Computed values

compound, space group, method, average volume per atom [Å3/atom], observed
CsRbAgBi, P2₁/m, r²SCAN+rVV10, 40.4, -
YPt₂Au, P4/mmm, r2SCAN meta-GGA, 17.8, -
bismuth scandium oxide, Pnma, r2SCAN meta-GGA, 13.8, "volume 13.74 Å³/atom (300 K, diffraction)"
Ag₉Au₂Sn, P4/mmm, r2SCAN meta-GGA, 17.8, -